DFT results

HSE06 hybrid DFT predicts that Sc₅SiSeS₃ [No. 8] has an electronic DOS in a window of about ±0.2 eV centered on the Fermi energy of 0.360 states/eV per atom. DFT (PBEsol) predicts that Ag₃SO₄F [No. 215] has a wavenumber of the lowest-lying optical phonon at the Brillouin zone centre (negative if imaginary) of 30.84 cm⁻¹, a mean clamped-ion dielectric constant of 3.933, a mean long-wavelength refractive index of 1.983 and a n_e − n_o of 0.000. HSEsol gives Ta₂PdS₆ [No. 12] (+3% biaxial strain parallel to (100), zero out-of-plane strain) a computed E_g of 0.6 eV. Measurements on Ta2PdS6 (C2/m) find a band gap of 0.82 eV (nanostructure, 3 layers). rVV10 gives C₈H₄N₂S₂ [No. 14] (at 6 GPa) (remark: without LO-TO splitting) a top zone-centre optical mode of 3177 cm⁻¹. HSE06 hybrid DFT gives Ag₆GeSO₈ [No. 141] (+4.5% shear, axes [100] and [001]) a computed E_g of 0.8 eV. OFR2 gives ε-Bi₂O₃ (-3.6% biaxial strain parallel to (001), zero out-of-plane strain) a computed minimum vertical band gap of 2.011 eV. Experimentally, unstrained Bi2O3 (β, tetragonal, P-421c) has a band gap of 2.58 eV. r2SCAN meta-GGA gives Sr2Pt4AgSb3 [P-4m2] a mean atomic volume of 23 Å³ per atom. BEEF-vdW predicts that KLuTe₂ [No. 166] has a directionally averaged hole effective mass (harmonic mean) of 0.334 m_0, a Voigt–Reuss–Hill shear modulus of 18.46 GPa, a Young's modulus (Voigt–Reuss–Hill average) of 45.61 GPa, a C11 of 57.13 GPa and a C12 of 14.66 GPa.